First-principles data

| crystal | space group | system | functional | remark | result | experiment |
|---|---|---|---|---|---|---|
| LaTa2Ge2 | #139 | - | r2SCAN+rVV10 | - | theoretical density 10.46 g cm⁻³; decomposition energy ΔEd (compound minus competing phases) 26 meV per atom; cohesive energy 6.41 eV per atom; Fermi-level density of states 0.32 per eV per atom | - |
| BaTe2O6 | #63 | - | r2SCAN0 | - | heat of formation -1.65 eV per atom | - |
| BaCuScTe3 | #63 | - | HSE06 | - | calculated energy gap 0.85 eV | - |
| SrCaLaBiO6 | Pc | - | G0W0@r2SCAN | - | calculated difference between the direct and fundamental G0W0 band gaps without excitonic effects 0.23 eV | - |
| Mg7ZnSb8F40(0 1 0) surface | #1 | - | r2SCAN | - | surface energy per unit area 0.32 J/m² | - |
| Ba6GeO2(0 0 1) surface | #12 | - | r2SCAN | on (001), nearest to Ba | r2SCAN activation energy for dissociation of adsorbed H2 0.08 eV; ΔE‡_diss from H2(g) (r²SCAN) 0.038 eV; energy of dissociatively adsorbed H2 with adjacent fragments, using the r²SCAN functional -1.41 eV; ETS(H2 dissociation, r²SCAN) 0.00 eV | - |
| YAlSe3 | P21/c | (100) surface | r2SCAN+rVV10 | - | E_vac − E_VBM 6.59 eV | - |
| UTcIr2 | P4/mmm | - | r2SCAN | - | average formation energy E_f for a vacancy set 2.42 eV | - |
| MnVO4 | Imma | - | HSE06 | - | calculated Eg^dir 2.67 eV | - |
| Hf3TiO8 | #2 | - | r2SCAN | - | energy to create one oxygen vacancy on a crystal facet 4.65 eV | - |
| In3GaO6 | Ia-3 | interstitial Na | a hydrogen-like model (on r2SCAN's band mass) | a hydrogen-like estimate | donor ionization energy ΔED from the conduction band edge 0.02 eV; depth ΔE of the deepest defect level from the closer of Ec and Ev 0.02 eV | - |
| La3N2(10-11) surface | #164 | - | r2SCAN+rVV10 | - | surface energy per unit area 0.93 J/m² | - |
| alpha-LiAlO2 | R-3m | - | r2SCAN+rVV10 | - | volume per atom 7.9 Å^3/atom | LiAlO2 (P41212): volume 10.52 Å³/atom (diffraction) |
| AsSe2 | #5 | - | HSE06 | - | calculated Eg^dir 1.28 eV | - |
| ZnBeSi2N4 | #7 | - | r2SCAN | - | electron effective mass 0.40 m0 | - |
| Ru16AgSi15(1 1 1) surface | #225 | - | r2SCAN | - | surface energy per unit area 2.10 J/m² | - |
| TlHgAs3S6 | P21/c | - | r2SCAN+rVV10 | - | net spin moment 0.00 μB per atom | - |
| FeMoO4 | #2 | - | r2SCAN+rVV10 | - | calculated energy gap 0.17 eV | - |
| NaNd3MnTi3O12(1 -1 2) surface | #1 | - | r2SCAN+U | - | ΔE_H* (anion site) -0.37 eV | - |
| Mg3ZnS4 | #31 | - | G0W0@r2SCAN (with r2SCAN's spin-orbit coupling added) | - | calculated Eg^dir (G0W0+SOC) 5.05 eV; calculated energy difference between the lowest direct and fundamental quasiparticle gaps (G₀W₀ including spin–orbit coupling) 0.00 eV | - |
| Ga2GeO5 | P-1 | - | G0W0 with the Bethe-Salpeter equation (from r2SCAN) | - | lowest G₀W₀-BSE excitation energy at Q = 0 5.17 eV; calculated exciton binding energy Eb accounted for in the optical band gap 0.31 eV | - |
| Mg2IrAl | P63/mmc | - | r2SCAN | - | net spin moment 0.00 μB per atom | - |
| Zr3Se(2 3 1) surface | #86 | - | r2SCAN | - | vacuum work function 3.53 eV | - |
| B-Ta2O5 | C2/c | - | r2SCAN+rVV10 | - | calculated energy gap 3.70 eV | Ta2O5 (phase not stated): band gap 4.0 eV (n-type) |
| AsTe2(3 1 0) surface | #12 | - | r2SCAN+D4 | - | vacuum work function 4.95 eV | - |
| MgGaAlO4 | #91 | - | HSE06 | - | calculated energy gap 5.58 eV | - |
| Cu5V2O10 | #2 | - | r2SCAN+U+rVV10 | - | compression modulus 72 GPa | - |
| TmPtCuSi2 | P4/nmm | - | r2SCAN | - | theoretical density 9.94 g cm⁻³; decomposition energy ΔEd (compound minus competing phases) 7 meV per atom; Fermi-level density of states 0.31 per eV per atom | - |
| RbK15Bi8Cl40 | P1 | - | HSEsol | - | calculated energy gap 4.38 eV | - |
| cation-ordered rocksalt Li3NbO4 | - | - | a fit to the RPA's screening (on r2SCAN's bands) | - | range-separation parameter 1.41 Å⁻¹ | - |
| CaSiN2 | #61 | boron at the silicon position | the study of a defect (r2SCAN, along one configuration coordinate) | - | Huang–Rhys parameter S of the defect center 12.4; room-temperature spectral width of the acceptor emission 0.687 eV | - |
| ZnS | #180 | hydrogen in an interstitial position | r2SCAN+rVV10, against HSE06's band edges | - | donor ionization energy ΔED from the conduction band edge 0.73 eV; acceptor level position above Ev 2.07 eV; depth ΔE of the deepest defect level from the closer of Ec and Ev 0.73 eV | - |